Computed values

With TPSS, we obtain for KIrS2 (space group P63/mmc) a theoretical minimum direct band gap of 1.389 eV.

With rMS-RPBEl, we obtain for Pb5SnS5Te (space group P3m1) (-1% biaxial strain in the (11-20) plane) (remark: doubtful: the gap is so narrow that the bands may be crossed or inverted) a theoretical minimum direct band gap of 0.591 eV.

With DFT-HSE06, we obtain for cubic antiperovskite Mg3NSb (on the lattice of Mg3NBi) a theoretical minimum direct band gap of 1.554 eV. Experiment gives Mg3NSb (Pm-3m) a smallest direct gap of 1.3 eV (film, 295 K, optical absorption onset).

Calculations on AcBr2I (space group Cmcm) (+3% uniaxial strain along [010], other dimensions held) with DFT-r2SCAN yield a theoretical minimum direct band gap of 3.446 eV.